Computed values

Bi2Cd3OF10 (C2) by DD-r2SCANH with spin-orbit coupling => computed bandgap energy 5.61 eV
4H-GaAs (P63mc) by r2SCAN+rVV10 => ρ 5.34 g/cc, decomposition energy ΔEd (compound minus competing phases) 6 meV/atom, cohesive energy per atom 3.48 eV/atom [experiment: GaAs (F-43m): density 5.3 g/cm³ (298 K), cohesive energy 3.17 eV per atom (enthalpy of atomisation)]
Cs4BaSrTh2O8 (C2/m) by HSE06 => computed bandgap energy 3.58 eV
Co2Rh (I4/mmm) by r2SCAN => bulk modulus 217 GPa
TmFe2Si2 (I4/mmm) by r2SCAN => modulus of rigidity 71 GPa, modulus of elasticity 182 GPa
Sr2Ru2O9 (P-1) by r2SCAN (remark: the magnetic order is undecided) => magnetization M 0.04 μB per atom
MnTe2O5 (Pbcn) by r2SCAN+U => volume per atom 15.5 Å³ per atom [experiment: volume 15.40 Å³/atom (diffraction)]
GdCd7Zn8AsTe7Se8 (R3m) by r2SCANh => computed bandgap energy 1.56 eV
LiInSiTeSe3 (P1) by r2SCAN+rVV10 => ρ 4.56 g/cc, decomposition energy ΔEd (compound minus competing phases) 23 meV/atom, cohesive energy per atom 3.52 eV/atom
Ir10Au16Be14Zn4Al (I4/m) by r2SCAN => formation enthalpy -0.39 eV/atom
Ta3RhGe2C (P3m1) by r2SCAN => formation enthalpy -0.33 eV/atom
iron metagermanate (C2/m) by r2SCAN (remark: the magnetic order is undecided) => site magnetic moment (max.) 3.45 μ_B, saturation magnetisation μ_0M_s 0.83 T
BeSiO3 (Ibam) by PBE0 => magnetization M 0.00 μB per atom
PtAg3 (I4/mmm) by r2SCAN => modulus of rigidity 38 GPa, modulus of elasticity 105 GPa
Ti4Sn11WO32 (Fmm2) by r2SCANh => computed bandgap energy 0.60 eV
ReAu3AlSi (P21/m) by r2SCAN => volume per atom 15.8 Å³ per atom